Computed values

| compound | space group | system | lab value | theory | remark | result |
|---|---|---|---|---|---|---|
| Sc2InAlN4 | #99 | - | - | DFT-LDA | doubtful: it includes the strain energy of another functional's geometry | formation energy from the elements -1.47 eV atom⁻¹ |
| W2MoSnC4 | #156 | - | - | r²SCAN | - | mass density 9.904 g/cm³; average nearest-neighbour interatomic distance 2.068 angstrom; a-axis lattice constant 3.544 angstrom; lattice constant c 9.714 angstrom; average of the 4 shortest interatomic distances from the Sn site 2.186 angstrom |
| Ca4AsSe2Cl | #139 | - | - | PET-OMAD-S (machine-learned potential) | - | C44 22.09 GPa; Poisson's ratio (Hill) 0.226; longitudinal sound speed in the polycrystalline material 4.834 km/s; transverse sound velocity vt of the polycrystalline aggregate 2.876 km/s; ΘD (elastic) 323.4 K |
| SrB2HfO6 | #167 | - | - | HSE06+BSE | - | binding energy of the lowest zero-momentum exciton 1.118 eV; energy of the lowest optically active exciton 6.168 eV; BSE refractive index at 589 nm 1.817 |
| Sc3Mn2Zn | #123 | - | - | DFT-LDA | - | formation energy from the elements -0.03 eV atom⁻¹ |
| Ag2CdPbS2Se2 | #42 | +3.6% shear strain between [100] and [010] | - | GGA-PBEsol | - | density of states within about 0.2 eV of the Fermi energy 0.224 states/eV per atom; strain-induced change in total energy 0.707 meV atom⁻¹; shear stress 0.241 GPa |
| SrRuNi | #74 | - | - | GGA-PBEsol | - | density of states within about 0.2 eV of the Fermi energy 1.024 states/eV per atom; VRH shear modulus G 45.77 GPa; Young's modulus (Voigt–Reuss–Hill average) 120.7 GPa; Poisson's ratio (Hill) 0.319; longitudinal sound speed in the polycrystalline material 4.673 km/s; transverse sound velocity vt of the polycrystalline aggregate 2.412 km/s |
| PdCoO2 delafossite | - | at 5 GPa | PdCoO2 (R-3m) at ambient pressure: plasma energy = 0.285 eV (single crystal, along c, 295 K, polarized reflectance) | r²SCAN | doubtful: two programs disagree under PBEsol | ωp ∥ c 0.249 eV; ρλ along the c-axis 5496 10⁻¹⁶ Ω m² |
| CaSiP2 | #122 | - | - | TASK | - | harmonic average of the effective mass of holes over crystal directions 0.455 m₀ |
| Si2Sb2TeSe5 | #1 | - | - | optB86b-vdW | - | formation energy from the elements -0.29 eV atom⁻¹ |
| YZnGa | #186 | - | - | r²SCAN | - | frequency of the lowest Γ-point optical mode (negative values denote imaginary frequencies) 110.8 cm^-1 |
| V4MoC4 | #87 | - | - | GFN1-xTB (tight binding) | - | frequency of the lowest Γ-point optical mode (negative values denote imaginary frequencies) 140.2 cm^-1 |
| LuSc3O6 | #148 | - | - | PET-OMat-S (machine-learned potential) | - | incompressibility 135 GPa |
| Ag2In2Zr2TeSe5 | #6 | - | - | AM05 | doubtful: it includes the strain energy of another functional's geometry | formation energy from the elements -0.72 eV atom⁻¹ |
| Mg2CoZn2Cd | #12 | - | - | PET-OMat-S (machine-learned potential) | without LO-TO splitting | highest optical phonon frequency at Γ 277 cm^-1 |
| wurtzite CdSe | - | +2% biaxial strain in the (10-10) plane | - | vdW-DF | - | strain-induced change in total energy 4.134 meV atom⁻¹; average in-plane normal stress (+ tensile, − compressive) 1.109 GPa |